{"formula": "GeLi₂Zn", "sg": "Cmcm", "xc": "DFT-PBE", "volume [Å³ per atom]": 17, "experimental value": "GeLi2Zn (F-43m): volume 14.28 Å³/atom (diffraction)"}
{"formula": "Pt2PdTiSi4", "sg": "Pm", "xc": "WC", "density of states within about 0.2 eV of the Fermi level [states/eV per atom]": 0.586}